Q: What does PBEsol+DMFT give for a CrRh3(111) slab (Pm-3m) (8.6 Å film)?
A: The calculated band gap E_g is 0.0 eV.

Task: estimate the DFT-HSE06 result for an AlCsTe2(101) slab (I4/mcm) (13.9 Å film).
Answer: calculated band gap E_g 3.0 eV

Q: What does DFT-HSE06 give for a S5Sc5Si(100) slab (C2/m) (11.0 Å film)?
A: The calculated band gap E_g is 0.0 eV.

Task: estimate the DFT-HSE06 result for the (010) surface of BaAgSbSe3 (P21/m) (10.6 Å film).
Answer: calculated band gap E_g 1.5 eV

Q: What does DFT-PBEsol give for an InNb3(110) slab (P4/mmm) (9.6 Å film)?
A: The calculated band gap E_g is 0.0 eV.
In experiments on bulk InNb3 (Pm-3n), the band gap is 0 eV (a metal, no gap).

Q: What does DFT-HSE06 give for NiSn2Sr (P21/m)?
A: The calculated band gap E_g is 0.0 eV.

Q: What does HSE12s give for a KNaSe2Zn(001) slab (C2/c) (8.1 Å film)?
A: The calculated band gap E_g is 2.8 eV.

Task: estimate the r2SCAN+rVV10 result for S4TeZr (P2/m).
Answer: calculated band gap E_g 1.2 eV

Task: estimate the HISS result for a HN2P(100) slab (P212121) (9.3 Å film).
Answer: calculated band gap E_g 4.0 eV

Q: What does DFT-HSE06 give for B3NPAs (Cm)?
A: The calculated band gap E_g is 0.0 eV.

Q: What does HSE12s+SOC give for Ca2LaY (P4mm)?
A: The calculated band gap E_g is 0.0 eV.

Q: What does TM give for a C3HfZr2(10-10) slab (P-3m1) (14.2 Å film)?
A: The calculated band gap E_g is 0.0 eV.

Task: estimate the DFT-HSE06 result for In2S4Sr (I422).
Answer: calculated band gap E_g 3.3 eV

Q: What does DFT-HSE06 give for a Bi2La3S(11-20) slab (P-3m1) (8.9 Å film)?
A: The calculated band gap E_g is 0.0 eV.

Task: estimate the DFT-HSE06 result for a Rb4SSe(11-20) slab (R-3m) (5.5 Å film).
Answer: calculated band gap E_g 2.3 eV

Task: estimate the DFT-HSE06 result for a (110)-oriented film of BiGaHf2Pt2 (about 9 Å thick, with P for the outermost Bi).
Answer: calculated band gap E_g 0.0 eV